DFT results

When W4S3Se5 (space group P3m1) is calculated with HSE06@PBE, the calculated largest gap near E_F is 1.170 eV and the calculated HOMO-LUMO gap is 1.170 eV.
We ran DFT-PBE on Fe replacing Al (site 2 of 3) in aluminum indium gallium nitride (Al3InGa2N6) (space group P1) (substitution level 1/9) and found that its a is 5.232 Å, its length of lattice vector b is 5.606 Å, its cell length c is 5.608 Å, its mean distance between the dopant and its 4 nearest neighbours is 1.992 Å and its relative variation of the volume per atom is 0.619 %.
We ran DFT-PBEsol on Ru replacing Co (next to 3 Co, 4 Fe and 5 Ni) in intermetallic Fe3Co4Ni5 (space group Pm) (substitution level 1/8) and found that its a is 4.933 Å, its length of lattice vector b is 3.523 Å, its cell length c is 7.795 Å, its mean distance between the dopant and its 12 nearest neighbours is 2.499 Å and its relative variation of the volume per atom is 1.260 %.
We ran DFT-r2SCAN on Cu replacing Hf in hafnium oxide (HfO2) (space group Pca21) (substitution level 1/8) and found that its total spin moment per cell is 1 μ_B and its largest single-site spin moment (m_max) is 0.399 μ_B.
We ran DFT-PBEsol on the (11-20) face of cesium hexafluorostannate (Cs2SnF6) (space group P-3m1) (9.4 Å thick layer) and found that its electron affinity χ is 2.83 eV.
Experiment gives NbP (I41md) a band gap of 0 eV (a metal, no gap). When NbP (space group I41md) is calculated with PBEsol0, the calculated E_g is 0.00 eV.
We ran DFT-PBE on VSiC2 (space group P3m1) and found that its N(E) within ~0.4 eV of E_F is 0.523 states/eV per atom, its spin polarisation near the Fermi level is 12.52 % and its largest single-site spin moment (m_max) is 0.484 μ_B.
In experiments on AlAs (F-43m), the band gap is 2.16 eV (cubic, indirect). We ran PBE+D3 on zincblende aluminum arsenide and found that its calculated largest gap near E_F is 1.493 eV and its calculated HOMO-LUMO gap is 1.493 eV.
When a thin film exposing the (110) face of intermetallic LaAu2 (~8 Å thick) is calculated with DFT-r2SCAN, the N(E) within ~0.2 eV of E_F is 0.713 states/eV per atom.
When the InGa2PSb2(11-20) surface (space group P3m1) (4.3 Å thick layer) is calculated with PBE+D3(BJ) (remark: doubtful: it includes the strain energy of another functional's geometry), the surface formation energy is 0.50 J m-2.
We ran DFT-PBEsol on the intermetallic BaAl4(100) surface (space group I4/mmm) (9.0 Å thick layer) (remark: doubtful) and found that its N(E) within ~0.2 eV of E_F is 0.494 states/eV per atom.
Measurements on In2O3 (R-3c) find a = 5.487, c = 14.51 Å (α, corundum). When corundum-type In2O3 (space group R-3c) is calculated with DFT-PBEsol, the a is 5.507 Å and the cell length c is 14.52 Å.
When a neutral Zn vacancy in MgZnO2 (space group R-3m) (under -1.6% of biaxial strain in the (0001) plane ({111} on the underlying cubic axes), 28-atom cell) is calculated with DFT-HSE06 (remark: doubtful), the total spin moment per cell is 1.997 μ_B.
When Sc2InGaSi4O14 (space group C2) is calculated with WC (remark: doubtful: it includes the strain energy of another functional's geometry), the energy relative to the composition-weighted average of ScInSi2O7 and ScGaSi2O7 in their C2 forms is 6.854 meV/atom.
Measurements on SiO2 (alpha quartz, P3121) find a formation enthalpy of -910.94 kJ/mol. We ran DFT-PBEsol on high quartz (silica) and found that its E_f is -2.76 eV per atom.
When the B2Te5(100) surface (space group I4/m) (7.6 Å thick layer) is calculated with revPBE, the IP is 4.83 eV.
We ran DFT-PBEsol on the (11-20) surface of Al3AsSb2 (space group P3m1) (10.6 Å film) and found that its electron affinity χ is 4.49 eV.
When indium gallium phosphide (In5GaP6) (space group P31m) is calculated with DFT-PBE, the volume is 25.4 A^3/atom.
When Se at a substitutional site in phosphorus (P) (space group Cmce) (substitution level 1/24) is calculated with r²SCAN+rVV10 (remark: doubtful: it includes the strain energy of another functional's geometry), the energy of substitution is 1.42 eV.
We ran PET-MAD-S 1.6 (machine-learned potential) on zirconium tantalum carbide (ZrTa5C6) (space group P-3m1) and found that its second-order elastic constant C44 is 204.2 GPa and its polycrystalline Poisson's ratio ν (Hill average) is 0.255.
We ran DFT-r2SCAN on the (100) surface of ZrTi2N3 (space group C2/m) (19.6 Å film) and found that its N(E) within ~0.2 eV of E_F is 0.373 states/eV per atom.
When hafnium rhenium sulfide (Hf3ReS8) (space group P-6m2) is calculated with vdW-DF2 (remark: doubtful), the N(E) within ~0.4 eV of E_F is 0.275 states/eV per atom.
Experimentally, ZrO2 (monoclinic, P21/c) has a mean surface energy of 3.4 J/m² (surface enthalpy, anhydrous surface, averaged over facets, calorimetry on nanoparticles). We ran RPBE on the (100) face of zirconia (ZrO2) (space group Pca21) (7.9 Å thick layer) (remark: doubtful: it includes the strain energy of another functional's geometry) and found that its surface formation energy is 0.77 J m-2.
When a neutral Cr vacancy (site 2 of 3) in Cr2S3 (space group R-3) (30-atom cell) is calculated with r²SCAN+rVV10 (remark: doubtful: the moment doesn't fit the electron count, so bands are partly filled on this k-mesh), the total spin moment per cell is 1.178 μ_B and the largest single-site spin moment (m_max) is 2.451 μ_B.